Computed values

CuAu-I-type Ga<sub>2</sub>AsSb, +1.2% equibiaxial strain in (001) by r2SCAN → strain normal to the (001) plane -1.027 %
InAl<sub>2</sub>N<sub>3</sub> (Immm, orthorhombic) by LDA (remark: doubtful) → mean electron mass 0.34 m_e
K<sub>4</sub>Ga<sub>4</sub>SSe<sub>7</sub> (P3m1, trigonal) by PET-OMat-S (machine-learned potential) (remark: doubtful: it includes the strain energy of another functional's geometry) → energy of formation -0.13 eV/atom
Na9Ga4 (Cmcm) by optB86b-vdW → density of states within about 0.4 eV of the Fermi level 0.411 states/eV per atom
BiCl<sub>3</sub>, 2D sheet by PBE+D3 → calculated smallest direct gap 3.333 eV
SrFe<sub>2</sub>Al<sub>2</sub>O<sub>6</sub> (I4cm, tetragonal) by r2SCAN → net moment 0.00 μB/atom
LaHgAl3 (I4mm) by PET-MAD-S 1.6 (machine-learned potential) → volume 21.6 Å³/atom
W2MoC2Si (Amm2) by LDA → volume 11.8 Å³/atom
Fe<sub>8</sub>CuNi<sub>3</sub> (P-3m1, trigonal) by EAM (force field) (remark: without LO-TO splitting) → top optical phonon 280 cm-1
HfTiGe<sub>2</sub> (R-3m, rhombohedral) by PET-OMat-S (machine-learned potential) → energy of formation -0.53 eV/atom
Pb<sub>2</sub>LaTaO<sub>6</sub> (C2/m, monoclinic), same cell size and shape as Ba<sub>2</sub>LaTaO<sub>6</sub> by HSE06@PBE → calculated smallest direct gap 3.130 eV
bcc Mo, P = 3 GPa by revPBE → density of states within about 0.2 eV of the Fermi level 0.628 states/eV per atom, mean Fermi velocity 7.893 10⁵ m/s, Drude plasma energy (mean over directions) 8.636 eV, resistivity times mean free path, ρλ (mean over directions) 6.012 10⁻¹⁶ Ω m²; vs experiment: Mo (Im-3m): product of resistivity and mean free path 6.2 10⁻¹⁶ Ω m² (film, 295 K, by Fuchs' model, Fuchs-Sondheimer fit of resistivity against thickness); Mo (Im-3m) at ambient pressure: plasma energy 5.78 eV (from infrared Drude fit, optical)
Mg<sub>2</sub>HfZrO<sub>6</sub> (Fm-3m, cubic) by SevenNet-0 (machine-learned potential) → energy of formation -2.55 eV/atom
trigonal BaSi2 (P-3m1) by PW91 → volume 26.0 Å³/atom; vs experiment: volume 25.20 Å³/atom (diffraction)
AlB<sub>2</sub>N<sub>2</sub>P (Cm, monoclinic) by LDA (remark: without LO-TO splitting) → top optical phonon 1253 cm-1
HfTiSi<sub>4</sub> (Amm2, orthorhombic), -1% equibiaxial strain in (010) by PBE → volume 15.2 Å³/atom